Calculated properties

crystal, space group, system, theory, remark, result, lab value
InGaN₂, "P3m1, No. 156", -, PET-OMat-S (machine-learned potential), -, Voigt–Reuss–Hill shear modulus 76.68 GPa; VRH Young's modulus 193.8 GPa; elastic modulus C11 241.0 GPa; elastic modulus C12 86.80 GPa; elastic modulus C13 72.77 GPa; elastic modulus C33 285.3 GPa, -
Sc4O3S3, P2/m, at 16 GPa, HSE06, doubtful: the result may owe much to the strain of another method's geometry, calculated electronic band gap 0.00 eV, -
LaBiAl₂O₆, "P4₂/mcm, No. 132", external pressure of 4 GPa, PBEsol, -, relative volume change -1.921 %, -
TiNbCu₂, "Pmm2, No. 25", -, LDA, -, density of electronic states g(E) within roughly 0.2 eV on either side of the Fermi level 0.743 states/eV per atom; mean magnitude of the group velocity on the Fermi surface 3.783 10⁵ m/s, -
TaNbN₂, "P3m1, No. 156", -, r²SCAN, -, density of electronic states g(E) within roughly 0.2 eV on either side of the Fermi level 0.226 states/eV per atom; mean magnitude of the group velocity on the Fermi surface 3.355 10⁵ m/s, -
TiGeO4, P63mc, -, SCAN, -, "calculated direct gap Eg,dir 4.882 eV", -
Ba₂PbBi₂, "Cmc2₁, No. 36", -, PET-OMat-S (machine-learned potential), -, E_form -0.66 eV atom⁻¹, -
YSc₄N₅, "I4/mmm, No. 139", -, HSE06, -, calculated electronic band gap 0.93 eV, -
ilmenite-type MnGeO₃, -, external pressure of 5 GPa, r²SCAN, -, volume per atom 10.2 Å3/atom, MnGeO3 (Pbca) at ambient pressure: volume 12.07 Å³/atom (diffraction)
CdSnP2, R3m, -, PET-OMAD-S (machine-learned potential), -, lowest zone-center optical phonon frequency (negative if imaginary) 48.92 cm⁻¹, -
SnPbSTe, "R3m, No. 160", -, MACE-MPA-0 (machine-learned potential), -, elastic modulus C11 42.32 GPa; elastic modulus C12 46.61 GPa; elastic modulus C13 6.92 GPa; elastic modulus C33 9.33 GPa; elastic modulus C44 8.12 GPa, -
VFeSb, F-43m, on the lattice of NbFeSb, r²SCAN, doubtful; without LO-TO splitting, ω_max(Γ) 228 cm⁻¹, -